## In3AlP2Sb2 in Cm, No. 8
GGA-PBE results
volume per atom: 29.5 Å3/atom

## α-SnS in Pnma
vdW-DF-cx results
volume per atom: 24.4 Å3/atom
experiment: volume 24.54 Å³/atom (diffraction)

## ordered Sb2S1.5Se1.5 in Pmc21, No. 26
PBE+D3(BJ) results
volume per atom: 24.7 Å3/atom

## cubic perovskite MgRbF3 in Pm-3m
LAK results
volume per atom: 13.3 Å3/atom

## TiN in P63/mmc, No. 194
GGA-PBEsol results
volume per atom: 9.3 Å3/atom
experiment: TiN (Fm-3m): volume 9.51 Å³/atom (diffraction)

## Al4Pt in I4/m, No. 87
PET-OMAD-S (machine-learned potential) results
volume per atom: 15.1 Å3/atom

## In4B2AsP5 in Cm
GGA-PBEsol results
volume per atom: 20.3 Å3/atom

## PtTiSi in F-43m, No. 216
PET-OMAD-S (machine-learned potential) results
volume per atom: 16.6 Å3/atom

## AlInCu2O4 in P-3m1, No. 164
GGA-PBEsol results
volume per atom: 11.7 Å3/atom

## NbGaC2 in P63mc, No. 186
GGA-PBE results
volume per atom: 13.9 Å3/atom

## Pd16SbPI2 in I-4
MACE-MPA-0 (machine-learned potential) results
volume per atom: 17.2 Å3/atom

## MoSi2-type Au2Al in I4/mmm
GGA-PBEsol results
volume per atom: 16.1 Å3/atom

## Fe2AlCo3 in P-3m1, No. 164
PET-OMat-S (machine-learned potential) results
volume per atom: 11.6 Å3/atom

## NbP in I41md
PET-OMat-S+D3(BJ) (machine-learned potential) results
volume per atom: 15.6 Å3/atom

## Al2In3ScN6 in Cm, No. 8
PET-OMat-S (machine-learned potential) results
volume per atom: 13.9 Å3/atom

## ScCu2N2I in I-4m2, No. 119
SevenNet-l3i5 (machine-learned potential) results
volume per atom: 14.6 Å3/atom

## ordered Sn0.75Ge0.25 in P-4m2, No. 115
GGA-PBEsol results
volume per atom: 32.3 Å3/atom

## ordered OsGe0.25Sn0.75 in R3, No. 146
AM05 results
volume per atom: 16.5 Å3/atom

## TiHf2S6 in C2/m, No. 12
PBE+D3(BJ) results
volume per atom: 20.4 Å3/atom

## SnCuNiCo in P21/m, No. 11
MACE-MPA-0 (machine-learned potential) results
volume per atom: 13.3 Å3/atom

## pyrite-type PtP2 in Pa-3, No. 205
PET-OMat-S (machine-learned potential) results
volume per atom: 15.8 Å3/atom
experiment: volume 15.40 Å³/atom (diffraction)

## NaH3SO5 in Cc
r2SCAN+D4 results
volume per atom: 10.5 Å3/atom
experiment: volume 10.83 Å³/atom (diffraction)

## B3P2As in I-4m2, No. 119
GGA-PBEsol results
volume per atom: 12.2 Å3/atom

## YOI in P4/nmm
PBE+D3(BJ) results
volume per atom: 23.3 Å3/atom

## CdCs2F4 in I4/mmm, No. 139
PBE+D3(BJ) results
volume per atom: 21.4 Å3/atom

## anti-CdCl2-type Cs2O in R-3m, No. 166
r²SCAN results
volume per atom: 34.2 Å3/atom
experiment: volume 33.10 Å³/atom (diffraction)

## Mg3SeTe2 in Immm, No. 71
PET-MAD-S 1.6 (machine-learned potential) results
volume per atom: 24.4 Å3/atom

## scheelite WSrO4 in I41/a, No. 88
r²SCAN results
volume per atom: 14.8 Å3/atom

## Li4SO in P4/mmm, No. 123
PBE+D3(BJ) results
volume per atom: 11.2 Å3/atom

## TaTi2Ge3 in P2/c, No. 13
GGA-PBEsol results
volume per atom: 16.2 Å3/atom

## rhombohedral Sb2Se3
PBE+D3(BJ) results
volume per atom: 26.2 Å3/atom
experiment: Sb2Se3 (Pnma): volume 27.09 Å³/atom (diffraction)

## PdSbSe in P213
PET-OMat-S (machine-learned potential) results
volume per atom: 22.1 Å3/atom
experiment: volume 21.08 Å³/atom (diffraction)